Calculated properties

At the HSE06 level, the (010) surface of sinoite (Si2N2O) (11.1 Å film) shows a calculated smallest direct gap of 4.582 eV.
At the GLLB-SC level, the (11-20) surface of CdCaF4 (R-3m) (5.7 Å film) shows a calculated smallest direct gap of 7.886 eV.
At the HSE06@PBE level, a freestanding sheet of GaInSe2 (R3m) (2 layers) shows a calculated smallest direct gap of 1.732 eV.
At the revPBE level, TiSrBaO4 (I4mm) shows a calculated smallest direct gap of 2.163 eV.
According to r²SCAN+rVV10, a freestanding sheet of In2MgSe4 (R-3m) (2 layers) has a calculated smallest direct gap of 0.948 eV.
According to PBE, the (010) surface of double perovskite TiLa2MgO6 (8.4 Å film) has a calculated smallest direct gap of 3.121 eV.
According to HSE06@PBE, a freestanding sheet of CdCl2 (R-3m) (4 layers) has a calculated smallest direct gap of 4.899 eV. Experiment gives bulk CdCl2 (R-3m) a band gap of 6.4 eV (single crystal, near-normal-incidence reflectance).
According to r²SCAN, the (100) surface of CdBaPF (P4/nmm) (13.1 Å film) has a calculated smallest direct gap of 1.475 eV.
According to PBE, the (100) surface of Ge5C (Imm2) (3.8 Å film) has a calculated smallest direct gap of 0.905 eV.
According to PBE+D3(BJ), a freestanding sheet of WSSe (P-3m1) (1 layer) has a calculated smallest direct gap of 1.814 eV. Experimentally, WSSe (alloy, P63/mmc) has an optical gap of 1.77 eV (1 layer, micro-photoluminescence peak).
According to HSE06, a freestanding sheet of MoSeTe (Pnma) (1 layer) has a calculated smallest direct gap of 1.715 eV.
At the PBE0@PBE level, the (010) surface of SnSiO4 (Cmmm) (9.6 Å film) shows a calculated smallest direct gap of 4.120 eV.
At the MS2 level, a (10-10) film of InAs (about 8 Å thick) shows a calculated smallest direct gap of 0.928 eV.
At the PBE+D3(BJ) level, a sheet of WMoSe4 (Pmma) (2 layers) shows a calculated smallest direct gap of 1.314 eV. Measurements on bulk WMoSe4 (alloy, P63/mmc) find a smallest direct gap of 1.6 eV (80 K, reflectance).
According to LDA, the (110) surface of zinc-blende GaSb (4.3 Å film) has a calculated smallest direct gap of 1.365 eV. Experimentally, bulk GaSb (zinc blende, F-43m) has a band gap of 0.81 eV (0 K, low-temperature photoluminescence).
At the PBE+D3(BJ) level, the (010) surface of AlIn2PSb2 (Cm) (4.4 Å film) shows a calculated smallest direct gap of 1.565 eV.
At the PBE level, GeSc2Te4 (I-4m2) shows a calculated smallest direct gap of 0.224 eV.
According to LDA, B1 ZnO has a calculated smallest direct gap of 1.971 eV. In the lab, ZnO (P63mc) shows a band gap of 3.2 eV (300 K).
At the HSE06@PBE level, the (001) surface of low cristobalite (SiO2) (7.1 Å film) shows a calculated smallest direct gap of 5.443 eV. Measurements on bulk SiO2 (P42/mnm) find an optical gap of 8.75 eV (single crystal, 290 K, optical absorption threshold).
At the LDA level, the (0001) surface of SnGe (R-3m) (14.4 Å film, hydrogen-capped) shows a calculated smallest direct gap of 0.163 eV.
At the MS2 level, zinc-blende AlAs (F-43m) shows a calculated smallest direct gap of 2.748 eV. Experiment gives it a smallest direct gap of 3.0 eV (298 K).
At the PBE level, Ge2SiN4 (P21/m) shows a calculated smallest direct gap of 2.722 eV.
According to HSE06@PBE, a freestanding sheet of CdSnSSe (R3m) (1 layer) has a calculated smallest direct gap of 1.823 eV.
At the rSCAN level, a freestanding sheet of PbBrI (R3m) (1 layer) shows a calculated smallest direct gap of 3.435 eV.